{"formula": "Zn2SeTe", "sg": "#115", "case": "under an applied pressure of 2 GPa", "xc": "PBEsol", "volume [Å³/atom]": 24.3}
{"formula": "rock-salt LiCl", "sg": "#225", "case": "under an applied pressure of 5 GPa", "xc": "PBEsol", "remark": "without LO-TO splitting", "highest zone-center phonon frequency [cm-1]": 284, "measured": "LiCl (Fm-3m): highest zone-centre phonon 201 cm⁻¹ (film, far-infrared transmission)"}
{"formula": "SrPb", "sg": "#123", "xc": "PBE", "volume [Å³/atom]": 35.9, "measured": "SrPb (Cmcm): volume 35.66 Å³/atom (diffraction)"}
{"formula": "chalcopyrite LiGaSe2", "xc": "PBEsol", "mean electron effective mass [m_e]": 0.23}
{"formula": "cubic BAs", "case": "biaxial ε∥ = +3%, (001) plane", "xc": "PET-OMat-S (machine-learned potential)", "volume [Å³/atom]": 14.6, "measured": "unstrained BAs (F-43m): volume 13.63 Å³/atom (diffraction)"}
{"formula": "2H-SiGe", "case": "biaxial ε∥ = -1.6%, (0001) plane", "xc": "SevenNet-0 (machine-learned potential)", "energy relative to the unstrained cell [meV/atom]": 4.842, "mean in-plane stress, positive in tension [GPa]": -2.242}
{"formula": "LiPd", "sg": "P-6m2", "xc": "PBE", "remark": "without LO-TO splitting", "highest zone-center phonon frequency [cm-1]": 394}
{"formula": "Hg4SeS3", "sg": "#215", "xc": "PBE", "energy of mixing from HgS and HgSe in the F-43m structure [meV/atom]": 3.978}
{"formula": "AlB2-type ScB2", "xc": "r2SCAN", "resistivity times mean free path, ρλ (in the basal plane) [10⁻¹⁶ Ω m²]": 9.982, "resistivity times mean free path, ρλ (along c) [10⁻¹⁶ Ω m²]": 12.05}
{"formula": "Mg2Si", "sg": "#225", "case": "uniaxial [111] strain of -0.8%", "xc": "PBEsol on HSE06 bands + SOC", "electron mobility at 300 K (mean over directions) [cm²/(V s)]": 513.5, "electron mobility at 300 K (along the stress) [cm²/(V s)]": 411.9, "electron mobility at 300 K (across the stress, on average) [cm²/(V s)]": 564.2, "hole mobility at 300 K (mean over directions) [cm²/(V s)]": 185.1, "hole mobility at 300 K (along the stress) [cm²/(V s)]": 346.4, "hole mobility at 300 K (across the stress, on average) [cm²/(V s)]": 104.5, "measured": "unstrained Mg2Si (Fm-3m): electron mobility 400 cm²/(V s) (298 K); unstrained Mg2Si (antifluorite, Fm-3m): hole mobility 70 cm²/(V s) (298 K)"}
{"formula": "cubic CdSe", "sg": "#216", "xc": "PBEsol", "elastic constant C44 [GPa]": 22.42, "Poisson's ratio (Hill average)": 0.366, "longitudinal speed of sound in a polycrystal [km/s]": 3.593, "transverse speed of sound in a polycrystal [km/s]": 1.652, "elastic Debye temperature [K]": 182.0, "measured": "CdSe (P63mc): Poisson's ratio 0.37, longitudinal speed of sound 3.86 km/s (single crystal, 300 K, piezoelectrically active mode), transverse speed of sound 1.622 km/s (polycrystal, 295 K, ultrasonic pulse-echo), Debye temperature 181.7 K (at 0 K)"}
{"formula": "hcp Y", "sg": "#194", "case": "under an applied pressure of 4 GPa", "xc": "PBEsol", "change in volume [%]": -8.278}